Computed values

Formula, Symmetry, System, observed, Theory, Volume per atom [Å^3/atom]
AsIn2P, P-4m2, +2% uniaxial strain along [100], -, GFN1-xTB (tight binding), 27
AsGa2P, P3m1, -, -, LDA, 21
O3PdSr2, Immm, -, volume 15.10 Å³/atom (diffraction), r²SCAN, 15
BrCl2PSc2, P2/m, -, -, PET-OMat-S+D3(BJ) (machine-learned potential), 27
Al4PSb3, P-43m, +1% uniaxial strain along [111], -, PBE+D3, 27
BAl2N2As, I-4m2, -, -, PET-OMAD-S (machine-learned potential), 12
IrSiTi, Pnma, -, -, SevenNet-0 (machine-learned potential), 15
L21 AlRu2Ta, -, at 5 GPa, -, PET-OMat-S (machine-learned potential), 14
AgLaO3, R-3c, started as R3c, -, SevenNet-l3i5 (machine-learned potential), 14
Al2AsP, P3m1, -2% uniaxial strain along [0001], -, GFN1-xTB (tight binding), 21
calcium hydride chloride, P6_3/mmc, -, CaHCl (P4/nmm): volume 16.96 Å³/atom (diffraction), PET-OMAD-S (machine-learned potential), 16
AlIn3Sb4, P-43m, -, -, r²SCAN, 34
NbO2, I41/amd, at 9 GPa, NbO2 (I41/a) at ambient pressure: volume 11.59 Å³/atom (diffraction), PBE, 11
FeB2, Pnma, -2% biaxial strain in the (010) plane, unstrained FeB2 (P6/mmm): volume 8.12 Å³/atom (diffraction), PBEsol, 7
Na2S, P63/mmc, at 2 GPa, Na2S (Fm-3m) at ambient pressure: volume 23.39 Å³/atom (diffraction), CHGNet 0.3.0 (machine-learned potential), 19
B2 cesium hydride, -, -, CsH (Fm-3m): volume 32.40 Å³/atom (diffraction), LDA, 24
C2N3Nb2Ti3, Imm2, -1.5% biaxial strain in the (001) plane, -, MACE-MPA-0 (machine-learned potential), 10
GePt2SiTi2, P-4m2, -0.75% biaxial strain in the (001) plane, -, PBEsol, 17
In4N3P, P-43m, -, -, MACE-MPA-0 (machine-learned potential), 18
TiTaAl6, Cmmm, +3% biaxial strain in the (010) plane, -, PBE, 17
S3SeZn4, P3m1, -2% uniaxial strain along [11-20], -, Stillinger-Weber (force field), 20
2H-tungsten diselenide, -, +1% biaxial strain in the (0001) plane, unstrained WSe2 (P63/mmc): volume 20.15 Å³/atom (diffraction), r2SCAN+rVV10, 21
N3Nb2Ta, P-6m2, -, -, rev-vdW-DF2, 11
tellurium-I, -, +1% uniaxial strain along [1-100], unstrained Te (P3121): volume 33.99 Å³/atom (diffraction), PBE+D3(BJ), 32
AlInN4Sc2, C2/m, +2.4% uniaxial strain along [100], -, PET-OMat-S (machine-learned potential), 11
2H-silicon carbide, P6_3mc, -, volume 10.34 Å³/atom (diffraction), PBEsol, 10
Al2AsGa2P3, Fmm2, +1% uniaxial strain along [010], -, SevenNet-l3i5 (machine-learned potential), 22
BiGeS7Sb3, P3m1, -, -, LDA, 23
GeN8Si5, Pm, +2% uniaxial strain along [010], -, GFN1-xTB (tight binding), 12
CFe3Sn, Pm-3m, -, -, PBEsol, 11
indium arsenide, -, -2.4% biaxial strain in the (001) plane, unstrained InAs (F-43m): volume 27.79 Å³/atom (diffraction), LDA, 27
GeSc2Te4, Cmme, -, -, PET-OMAD-S (machine-learned potential), 28